Task: estimate the PBE+D3(BJ) result for antimony on the tin site (next to 1 S and 5 Se) in Sn2TiSSe5 (space group Cm) (1 in 6).
Answer: average DOS within approximately ±0.4 eV of the Fermi level 0.279 states/eV per atom

Task: estimate the r²SCAN result for Al2ScAs3 (space group P-6m2).
Answer: average DOS within approximately ±0.4 eV of the Fermi level 0.208 states/eV per atom

Task: estimate the SCAN result for sulfur on the oxygen site (3-fold site) in ZnAu2SiO4 (space group P-3m1) (1 in 16) (remark: doubtful).
Answer: average DOS within approximately ±0.4 eV of the Fermi level 0.515 states/eV per atom

Task: estimate the TPSS result for germanium on the arsenic site in Nb3As (space group Pm-3n) (25% Ge).
Answer: average DOS within approximately ±0.4 eV of the Fermi level 0.840 states/eV per atom

Q: What does r²SCAN give for Zr4HfC2N3 (space group Cm)?
A: The average DOS within approximately ±0.4 eV of the Fermi level is 0.235 states/eV per atom.

Task: estimate the GGA-PBEsol result for bcc W.
Answer: average DOS within approximately ±0.4 eV of the Fermi level 0.483 states/eV per atom, orientationally averaged unscreened plasma frequency 7.763 eV and ρ × λ (directional average) 7.923 10⁻¹⁶ Ω m²
In the lab, it shows a plasma energy of 6.2 eV (295 K, Drude fit). In the lab, W (Im-3m) shows a product of resistivity and mean free path of 10.1 10⁻¹⁶ Ω m² (film, by Fuchs' model, Fuchs-Sondheimer fit of resistivity against thickness).

Task: estimate the LDA result for antimony on the copper site (3-fold site) in hexagonal CuS (5.56% Sb) (remark: doubtful: the cell's symmetry or starting geometry may have kept it from a lower structure).
Answer: average DOS within approximately ±0.4 eV of the Fermi level 0.289 states/eV per atom

Task: estimate the r²SCAN result for a neutral vacancy on the osmium sublattice in Os4LaAs12 (space group Im-3) (34-atom cell).
Answer: average DOS within approximately ±0.4 eV of the Fermi level 0.184 states/eV per atom

Q: What does GGA-PBEsol give for a neutral vacancy on the carbon sublattice in MoWCSi (space group P3m1) (36-atom cell)?
A: The average DOS within approximately ±0.4 eV of the Fermi level is 0.518 states/eV per atom.

Q: What does GGA-PBEsol give for palladium on the cobalt site in NiCoHfSi2 (space group I-4m2) (1 in 5)?
A: The average DOS within approximately ±0.4 eV of the Fermi level is 0.617 states/eV per atom, the spin polarization near EF is -1.48 % and the largest on-site spin moment is 0.334 Bohr magnetons.

Q: What does PBE+D3(BJ) give for a neutral selenium-on-sulfur antisite defect in TaMoS2Se2 (space group P-6m2) (24-atom cell) (remark: doubtful)?
A: The average DOS within approximately ±0.4 eV of the Fermi level is 0.381 states/eV per atom.

Q: What does LAK give for ordered W0.75Mo0.25Si2 (space group P2/m)?
A: The average DOS within approximately ±0.4 eV of the Fermi level is 0.092 states/eV per atom.

Task: estimate the r²SCAN result for Ag substituting for Au in YAuZn4 (space group P6/mmm) (16.7% Ag).
Answer: average DOS within approximately ±0.4 eV of the Fermi level 0.368 states/eV per atom

Task: estimate the GGA-PBEsol result for a neutral vacancy on the titanium sublattice in ordered Hf0.8Ti0.2C (space group R-3m) (40-atom cell).
Answer: average DOS within approximately ±0.4 eV of the Fermi level 0.252 states/eV per atom

Q: What does r²SCAN give for a neutral lithium interstitial in Li (space group Im-3m) (32-atom cell)?
A: The average DOS within approximately ±0.4 eV of the Fermi level is 0.433 states/eV per atom.

Task: estimate the r²SCAN result for a neutral vacancy on the nickel sublattice in NiPtFe2 (space group Cmmm) (32-atom cell).
Answer: average DOS within approximately ±0.4 eV of the Fermi level 0.626 states/eV per atom, spin polarization near EF -56.24 %, total magnetic moment per cell 56.02 Bohr magnetons and largest on-site spin moment 3.166 Bohr magnetons